Q: What does DFT (PBE) give for the (11-20) surface of ordered Cd0.5Hg0.5S (R3m, rhombohedral) (film thickness 4.2 Å)?
A: The computed min. direct gap is 1.600 eV.

Task: estimate the hybrid DFT (HSE06) result for the (100) surface of strontium zirconate (SrZrO3) (Pnma, orthorhombic) (film thickness 11.8 Å).
Answer: computed min. direct gap 5.145 eV

Task: estimate the HSE06@PBE result for the (010) surface of SiO2 (Cc) (8.7 Å film).
Answer: computed min. direct gap 3.729 eV
In the lab, bulk SiO2 (P42/mnm) shows an optical gap of 8.75 eV (single crystal, 290 K, optical absorption threshold).

Q: What does HSEsol give for the (010) surface of ordered Na0.5Li0.5H2N (Fdd2, orthorhombic) (film thickness 8.4 Å)?
A: The computed min. direct gap is 3.581 eV.

Q: What does hybrid DFT (HSE06) give for the (001) surface of rutile titanium dioxide (P4_2/mnm, tetragonal) (film thickness 5.8 Å)?
A: The computed min. direct gap is 4.356 eV.
In the lab, bulk TiO2 (rutile, P42/mnm) shows a smallest direct gap of 3.2 eV.

Task: estimate the hybrid DFT (HSE06) result for the (110) surface of B1 silver chloride (film thickness 21.2 Å).
Answer: computed min. direct gap 2.507 eV
In the lab, bulk AgCl (Fm-3m) shows a smallest direct gap of 5.15 eV (single crystal, direct transition at zone centre).

Task: estimate the HSE06@PBE result for a (11-20) film of K2PtC2 (approximately 10 Å thick, indexed in the ordered unit cell, with Rb on the outermost K sites).
Answer: computed min. direct gap 1.658 eV

Q: What does PBEsol+D3(BJ) give for bismuth selenochloride (BiSeCl) (Pnma, orthorhombic)?
A: The computed min. direct gap is 1.474 eV.

Q: What does PBE0@PBE give for the (110) surface of zinc-blende GaP (F-43m) (15.6 Å film)?
A: The computed min. direct gap is 3.133 eV.
In experiments on bulk GaP (sphalerite, F-43m), the smallest direct gap is 2.9 eV.

Q: What does DFT (r2SCAN) give for the (11-20) surface of scandium phosphide (ScP) (P6_3/mmc, hexagonal) (film thickness 3.7 Å)?
A: The computed min. direct gap is 1.281 eV.
In experiments on bulk ScP (Fm-3m), the band gap is 1.1 eV (p to d gap).

Task: estimate the rev-vdW-DF2 result for GST124 (GeSb2Te4) (R3m, rhombohedral).
Answer: computed min. direct gap 0.242 eV

Q: What does PBE0@PBE give for zinc-blende silicon carbide?
A: The computed min. direct gap is 6.409 eV.
In experiments on SiC (F-43m), the smallest direct gap is 5.8 eV (3C, X5v-X1c critical point transition, assigned with band calculation, reflectivity).

Task: estimate the HSE06@PBE result for SnGeSeTe (R3m).
Answer: computed min. direct gap 0.271 eV

Task: estimate the DFT (PBEsol) result for the (110) surface of chalcopyrite MgSnAs2 (film thickness 10.8 Å).
Answer: computed min. direct gap 0.921 eV

Q: What does HSE06@PBE give for the (11-20) surface of ordered Mg0.5Zn0.5O (P3m1, trigonal) (film thickness 4.9 Å)?
A: The computed min. direct gap is 3.872 eV.
As measured, Mg0.5Zn0.5O (alloy, P63mc) has a band gap of 4.5 eV (film).

Q: What does DFT (r2SCAN) give for BaAlSiH (P3m1, trigonal)?
A: The computed min. direct gap is 1.432 eV.

Task: estimate the HSE06@PBE result for boron nitride (BN) (Fmm2, orthorhombic).
Answer: computed min. direct gap 5.918 eV
Experimentally, BN (hexagonal (layered), P63/mmc) has a smallest direct gap of 6.42 eV (film, 300 K, photocurrent excitation spectroscopy).

Task: estimate the HSE06@PBE result for a sheet of BiAsSeTe2 (R3m, rhombohedral) (3 monolayers).
Answer: computed min. direct gap 0.556 eV

Task: estimate the HSE06@PBE result for the (10-10) surface of wurtzite MgO (P63mc) (11.4 Å film).
Answer: computed min. direct gap 4.637 eV
In experiments on bulk MgO (Fm-3m), the band gap is 7.8 eV (direct).

Q: What does r2SCAN+rVV10 give for the (10-10) surface of Pb2SnSeTe2 (P-3m1, trigonal) (film thickness 11.8 Å)?
A: The computed min. direct gap is 0.588 eV.

Task: estimate the DFT (PBE) result for CuPt-ordered In0.5Al0.5P.
Answer: computed min. direct gap 1.613 eV
In experiments on In0.5Al0.5P (alloy, F-43m), the smallest direct gap is 2.61 eV (film, 6e+17 carriers per cm³, p-type cladding layer in laser structure, photoreflectance).

Q: What does hybrid DFT (HSE06) give for the (010) surface of ScTaO4 (P-1) (5.1 Å film)?
A: The computed min. direct gap is 3.587 eV.

Q: What does HSE06@PBE give for the (10-10) surface of aluminum nitride (AlN) (film thickness 16.3 Å)?
A: The computed min. direct gap is 4.152 eV.
In the lab, bulk AlN (2H, P63mc) shows a band gap of 6.2 eV (direct).

Q: What does DFT (r2SCAN) give for the (010) surface of PbZnO2 (P2_1/m, monoclinic) (film thickness 16.5 Å) (remark: doubtful: the cells may differ in a second way, such as a distortion that only some of them made, so their differences needn't come from the stated change)?
A: The computed min. direct gap is 2.208 eV.

Task: estimate the PBE0@PBE result for the (110) surface of indium phosphide (InP) (film thickness 16.9 Å).
Answer: computed min. direct gap 2.131 eV
In the lab, bulk InP (sphalerite, F-43m) shows a band gap of 1.3 eV.

Task: estimate the DFT (LDA) result for the (11-20) surface of KScO2 (R-3m) (9.6 Å film).
Answer: computed min. direct gap 2.818 eV

Q: What does DFT (PBEsol) give for α-LiFeO2-type lithium indium oxide?
A: The computed min. direct gap is 2.561 eV.

Task: estimate the r2SCAN+rVV10 result for 3R-tungsten disulfide (R3m, rhombohedral).
Answer: computed min. direct gap 2.061 eV
Experiment gives it a smallest direct gap of 2.06 eV (3R, 77 K, A exciton transition energy, exciton binding not added).

Task: estimate the hybrid DFT (HSE06) result for the (010) surface of La3LuO6 (Cm, monoclinic) (film thickness 7.7 Å).
Answer: computed min. direct gap 3.856 eV

Q: What does hybrid DFT (HSE06) give for Se2SiO6 (P2_1/c, monoclinic)?
A: The computed min. direct gap is 5.941 eV.

Q: What does HSE06@PBE give for the (11-20) surface of wurtzite ZnTe (P63mc) (6.5 Å film)?
A: The computed min. direct gap is 2.923 eV.
As measured, ZnTe (P63mc) has an optical gap of 3.13 eV (nanostructure, 1.5 nm, (11-20) face, UV-Vis absorption).

Q: What does HSE06@PBE give for the (11-20) surface of hexagonal lanthanum oxysulfide (film thickness 6.0 Å)?
A: The computed min. direct gap is 3.521 eV.